{"compound": "orthorhombic CdTiH3F3", "space_group": "Pmmm, #47", "system": "-2.4% [010] uniaxial strain", "method": "PBEsol", "total magnetic moment per atom [Bohr magnetons per atom]": 0.0}
{"compound": "Ca2BiH", "space_group": "P-6m2", "system": "at 6 GPa", "method": "LAK", "hole effective mass (harmonic mean over directions) [m_e]": 0.927}
{"compound": "GeSb2Te4", "system": "sheet, +1% uniaxial strain in its plane, at right angles to a shortest lattice vector, other dimensions held", "method": "HSE06@PBE", "computed minimum direct band gap [eV]": 0.771}
{"compound": "orthorhombic In3GaPSb3", "space_group": "Pmm2, #25", "system": "(001) biaxial strain, ε = +1.5%", "method": "MACE-MPA-0 (machine-learned potential)", "total energy per atom referenced to zero strain [meV/atom]": 2.417, "average of the two in-plane principal stresses (tension taken as positive) [GPa]": 0.801}
{"compound": "monoclinic ZrHfSiO6", "space_group": "P2, #3", "system": "at 2 GPa", "method": "optB88-vdW", "effective mass of electrons [m_e]": 0.60}
{"compound": "rhombohedral Al2InGaO6", "space_group": "R3, #146", "system": "-0.8% [11-20] uniaxial strain", "method": "PET-OMAD-S+D3(BJ) (machine-learned potential)", "total energy per atom referenced to zero strain [meV/atom]": 0.604, "σ (uniaxial, tension positive) [GPa]": -2.518}
{"compound": "orthorhombic STO (SrTiO3)", "space_group": "Imma, #74", "system": "(001) biaxial strain, ε = -2.4%", "method": "PW91", "computed minimum direct band gap [eV]": 1.968, "experimental value": "unstrained SrTiO3 (cubic perovskite, Pm-3m): smallest direct gap = 3.77 eV (single crystal, 300 K, spectroscopic ellipsometry)"}
{"compound": "V2TaMoSi4", "space_group": "Pmm2", "method": "PBEsol", "density [g cm⁻³]": 7.308, "mean distance to the closest neighbouring atom [Å]": 2.538, "lattice constant a [Å]": 3.053, "b lattice parameter [Å]": 7.774, "cell parameter along the c axis [Å]": 4.701, "avg. NN distance at the V site (12 neighbors) [Å]": 2.721}
{"compound": "trigonal GaAl2N3", "space_group": "P3m1, #156", "system": "(0001) biaxial strain, ε = -1%", "method": "PBE0@PBE", "computed energy gap [eV]": 4.8, "experimental value": "GaAl2N3 (alloy, P63mc): band gap = 4.87 eV (film, optical transmittance and reflectance)"}
{"compound": "tetragonal YNi2P2", "space_group": "I4/mmm, #139", "system": "at the lattice parameters of YNi2Si2", "method": "PBEsol", "ρ × λ parallel to the c axis [10⁻¹⁶ Ω m²]": 12.27}
{"compound": "tetragonal GaAlSb2", "space_group": "P-4m2, #115", "method": "HSE06", "computed energy gap [eV]": 1.3}
{"compound": "tetragonal Al2NAs", "space_group": "P-4m2, #115", "method": "PBE", "volume per atom [A^3/atom]": 16}
{"compound": "monoclinic SnGe2Si", "space_group": "Cm, #8", "system": "ordered R3m structure with 75% unlike-atom pairs", "method": "revTPSS", "DOS near EF (about ±0.4 eV) [states/eV per atom]": 0.087}
{"compound": "Ba2TaRuO6", "space_group": "P4/mmm", "method": "PBEsol", "volume per atom [A^3/atom]": 13}
{"compound": "trigonal lanthanum scandate (LaScO3)", "space_group": "P3m1, #156", "method": "GW (G0W0 from PBE)", "computed energy gap [eV]": 5.4, "experimental value": "LaScO3 (Pnma): band gap = 6.0 eV (onset of optical conductivity)"}
{"compound": "rhombohedral ScInGa2O6", "space_group": "R3, #146", "system": "shear strain of +3% between the [1-100] and [11-20] directions", "method": "PBE", "computed energy gap [eV]": 2.8}
{"compound": "Li2TaNbO6", "space_group": "Fm-3m", "system": "at 10 GPa", "method": "r2SCAN", "volume per atom [A^3/atom]": 12}
{"compound": "rhombohedral Hg2SeTe", "space_group": "R3m, #160", "system": "(10-10) biaxial strain, ε = +2%", "method": "Stillinger-Weber (force field)", "volume per atom [A^3/atom]": 31}
{"compound": "cubic potassium (K)", "space_group": "Im-3m, #229", "method": "r2SCAN+D4", "DOS near EF (about ±0.2 eV) [states/eV per atom]": 0.717, "average Fermi velocity [10⁵ m/s]": 8.710, "Drude plasma energy ħω_p averaged over directions [eV]": 4.259, "orientationally averaged ρλ figure of merit [10⁻¹⁶ Ω m²]": 22.78, "experimental value": "plasma energy = 3.9 eV"}
{"compound": "ZnO", "space_group": "P42/mnm", "method": "RPBE", "computed minimum direct band gap [eV]": 1.084, "experimental value": "ZnO (P63mc): band gap = 3.2 eV (300 K)"}
{"compound": "orthorhombic PbSi3C4", "space_group": "Amm2, #38", "method": "PBEsol", "remark": "doubtful", "low-frequency dielectric constant": 13}
{"compound": "orthorhombic Ba2CaTi3O9", "space_group": "Amm2, #38", "system": "(001) biaxial strain, ε = +0.75%", "method": "PBE", "effective mass of electrons [m_e]": 0.85}
{"compound": "WTiS3Te", "space_group": "P3m1", "method": "r2SCAN+rVV10", "total magnetic moment per atom [Bohr magnetons per atom]": 0.1}
{"compound": "orthorhombic tridymite (silica)", "space_group": "C222_1, #20", "system": "ε = +4.5% along [010], all other strain components zero", "method": "HSE06@PBE", "computed minimum direct band gap [eV]": 7.288, "experimental value": "unstrained SiO2 (P42/mnm): optical gap = 8.75 eV (single crystal, 290 K, optical absorption threshold)"}